Calculated properties

Y2V2O7 (#227) (at 3 GPa) was studied in DFT-PBEsol, where its volume equals 11 Å³/atom. In2PbCl2Br2 (#12) (under biaxial strain of -1.2% in the (001) plane) was studied in rVV10, where its hole mass (harmonic mean over directions) equals 0.727 m_e, its energy relative to the unstrained cell equals 0.434 meV/atom and its mean in-plane stress, positive in tension equals -0.173 GPa. Within DFT-PBEsol, FePd2Ni (#10) (at 4 GPa) is found to have a longest distance from Pd to its first shell of neighbours of 2.659 Å and a change in volume of -1.834 %. Within PBEsol+SOC, ordered InAs0.5P0.5 (#123) (+0.75% shear, axes [001] and [110]) (remark: doubtful) is found to have a mean Fermi velocity of 6.587 10⁵ m/s. Within DFT-HSE06, BaHfBi2O8 (#12) is found to have a calculated band gap of 2.2 eV. Ti2CuAl3 (P63/mmc) (+3.6% shear strain between [11-20] and [0001]) was studied in DFT-r2SCAN, where its calculated band gap equals 0.0 eV. TiCo5Al4 (#123) was studied in DFT-r2SCAN (remark: doubtful), where its reflectance at 589 nm equals 46.41 %, its refractive index at 589 nm equals 3.373, its extinction coefficient at 589 nm equals 2.461, its refractive index at 193 nm equals 2.053 and its extinction coefficient at 193 nm equals 2.135. Within PET-OMAD-S (machine-learned potential), Ba4AlInSn2P2 (#6) is found to have a lowest optical phonon at the zone centre (negative if imaginary) of 33.50 cm⁻¹. Within PBEsol0, CuCd2GaS4 (#121) is found to have a calculated smallest direct gap of 2.477 eV. K2Cr2B2O7 (#1) was studied in PBE+U, where its lattice constant a equals 4.946 Å, its lattice constant b equals 5.254 Å and its lattice constant c equals 17.00 Å. LuI3O9 (#14) (constrained to the EuI3O9 lattice) was studied in DFT-r2SCAN, where its elastic Debye temperature equals 269.4 K. Within DFT-PBEsol, BaSiO3 (#19) (under biaxial strain of -3.6% in the (100) plane) is found to have a mean electron mass of 0.42 m_e. Within HSE12, IrNiAg3Pt2 (Cm) is found to have a calculated band gap of 0.0 eV. Within MS-B86bl, Ti2NbMn3 (#123) (uniaxial strain ∥ [001]: -0.75%) is found to have a reflectance at 589 nm of 56.81 %, a refractive index at 589 nm of 5.163, an extinction coefficient at 589 nm of 3.135, a refractive index at 193 nm of 0.733 and an extinction coefficient at 193 nm of 2.607. Within DFT-HSE06, Ba3V2O8 (#12) is found to have an energy of formation of -3.0 eV/atom. CaFeRhP2 (#22) (chemically ordered, I-4m2) was studied in PET-OMat-S (machine-learned potential), where its volume equals 15 Å³/atom. Within r2SCAN+D3(BJ), C14H14N4O6 (P-1) is found to have a volume of 9 Å³/atom. When C14H14N4O6 (P-1) is measured, the volume is 9.09 Å³/atom (100 K, diffraction). Bi6In2N (Fm-3m) was studied in MACE-MPA-0 (machine-learned potential), where its lowest optical phonon at the zone centre (negative if imaginary) equals -136.9 cm⁻¹. Within r2SCAN+D3(BJ), SeO2 (#135) (+2.25% shear, axes [110] and [001]) is found to have a mean distance to the nearest neighbour of 1.695 Å, a shortest distance from Se to its first shell of neighbours of 1.639 Å and a longest distance from Se to its first shell of neighbours of 1.808 Å. Within SG4, LuPt2Al2 (P4/nmm) (+2% uniaxial strain along [110]) is found to have a volume of 18 Å³/atom. Within DFT-HSE06, Cd4In2AsPN8 (#6) is found to have a calculated smallest direct gap of 1.305 eV. AgGaSe2O8 (C2/m) (+3.6% uniaxial strain along [001]) was studied in MACE-MPA-0 (machine-learned potential), where its volume equals 15 Å³/atom. CdMoIr2 (P4/mmm) was studied in DFT-HSE06, where its energy of formation equals -0.2 eV/atom. Within DFT-HSE06, Si2C3 (C2/m) (+2% uniaxial strain along [100], other dimensions held) is found to have a calculated smallest direct gap of 2.636 eV. C22H14N2O2S (#15) (under biaxial strain of +1.6% in the (100) plane) was studied in r2SCAN+D4, where its energy relative to the unstrained cell equals 0.251 meV/atom and its mean in-plane stress, positive in tension equals 0.234 GPa. Within r2SCAN-L, Pu2Pt2Sn (P4/mbm) (remark: doubtful: it includes the strain energy of another functional's geometry) is found to have an energy of formation of -1.0 eV/atom. MgSc2Se4 (#82) was studied in DFT-PBEsol, where its mean electron mass equals 1.28 m_e. Within TASK, NaCuGa2Te4 (I-42m) is found to have a hole mass (harmonic mean over directions) of 0.368 m_e. ordered Cd0.8Hg0.2Se (#82) was studied in DFT-PBEsol, where its volume equals 28 Å³/atom. Within DD-PBE0, ordered AlAs0.75Sb0.25 (#121) is found to have a median energy of the optical transitions of 4.674 eV. Ba2ZrGeO6 (#123) (P4/mmm atomic arrangement with 67% mixed pairs) was studied in N12, where its energy relative to the Fm-3m order equals 28.21 meV/atom. CuAl8 (#139) (under biaxial strain of -1% in the (001) plane) was studied in HSEsol, where its density of states within about 0.2 eV of the Fermi level equals 0.279 states/eV per atom, its energy relative to the unstrained cell equals 2.197 meV/atom and its mean in-plane stress, positive in tension equals -2.139 GPa.